Simulation summary

Cd2SeTe(100) surface in P4/nmm, tetragonal, 8.3 Å thick film by PBEsol -> calculated band gap 0.86 eV
BiSSc3Se2Te3, nanosheet by PBE+SOC (remark: doubtful: it includes the strain energy of another functional's geometry) -> formation energy -1.15 eV/atom
MoSSe in P63mc, hexagonal, nanosheet, number of layers: 2 by LDA (remark: doubtful) -> ionization energy 4.75 eV
MoFePt2 in P4/mmm, (110) surface, 3.8 Å film by PBE -> net magnetic moment 0.89 μB/atom
LiRuZn2 in Fm-3m, cubic by r²SCAN+SOC -> density of states within about 0.4 eV of the Fermi level 0.469 states/eV per atom
In4NPAs2 in R3m, (11-20) surface, 4.1 Å film by PBEsol -> surface energy 0.38 J/m2
Co4NbTi in F-43m, cubic by PBEsol -> lattice constant a 6.600 Å
NiO6Sr2Te in I4/m, tetragonal, La-on-Sr substitution, 1 in every 10 substituted by r2SCAN (remark: not the ground state) -> net spin moment of the cell 9.074 μB, largest spin moment on one atom 1.576 μB
BiInSe3 in R3m, rhombohedral, nanosheet, 1 ML by LDA (remark: doubtful) -> electron affinity 4.92 eV
2H-AsGa(11-20) surface, 8.0 Å thick film by HSE06@PBE -> ionization energy 5.53 eV; vs expt.: AsGa (F-43m): ionisation energy = 5.5 eV (sum of gap and electron affinity)
Au4PbBi in I-4m2, In substituting for Bi, under -0.8% of biaxial strain in the (001) plane, 1 in 4 by LDA (remark: doubtful: it includes the strain energy of another functional's geometry) -> substitution energy 0.10 eV
HfKLaO6Ti in F-43m, cubic by SevenNet-l3i5 (machine-learned potential) (remark: doubtful: the cell and its end members may not have kept one structure) -> energy of mixing from KLaTi2O6 and KLaHf2O6 in the Fm-3m structure 6.052 meV/atom
AuMn2Ni in P4/mmm, tetragonal by PBE -> net magnetic moment 2.12 μB/atom
w-InN(11-20) surface, 5.4 Å thick film by PET-OMAD-S (machine-learned potential) -> surface energy 1.46 J/m2
α-HgS by PET-OMAD-S+D3(BJ) (machine-learned potential) -> formation energy -0.26 eV/atom; vs expt.: formation enthalpy = -58.2 kJ/mol (α (cinnabar), 298 K)
Al2CoRu in P4/mmm, tetragonal by PW91 -> density of states within about 0.2 eV of the Fermi level 0.557 states/eV per atom, mean Fermi velocity 3.892 10⁵ m/s
Pt9GaSn2 in P-3m1 by revPBE (remark: doubtful: it includes the strain energy of another functional's geometry) -> energy of mixing from Pt3Ga and Pt3Sn in the Pm-3m structure -2.977 meV/atom
Hf2PbSi in Pmn21, (100) surface, 7.9 Å film by PBEsol -> work function 3.92 eV
MoS4W, nanosheet by r2SCAN -> ionization energy 6.01 eV
1T-TiSe2 in P-3m1, sheet, 1 layer by r²SCAN+D3(BJ) -> calculated band gap 0.00 eV; vs expt.: TiSe2 (single layer, (1x1) normal phase, P-3m1): band gap = 0.1 eV (monolayer, film, 300 K, ARPES)
Ti3HfCN3 in R3m, neutral N-on-C antisite, 32-atom cell by PBE -> density of states within about 0.4 eV of the Fermi level 0.376 states/eV per atom
AlN2Sc in Pmmn, orthorhombic by LDA -> calculated band gap 0.77 eV
zinc-blende CHf, neutral Hf self-interstitial, 32 atoms/cell by r2SCAN -> largest shift of a host atom 0.268 Å
ZrSSe in P3m1, sheet, 5 layers by HSE06@PBE -> calculated band gap 1.21 eV; vs expt.: bulk ZrSSe (alloy, P-3m1): band gap = 1.32 eV (optical absorption)